Crystal & Space group & lab value & Method & Cell volume per atom [Å3/atom] \\
\hline
HfSn & P2$_1$3 & volume 21.88 Å³/atom (diffraction) & PBEsol & 21.9 \\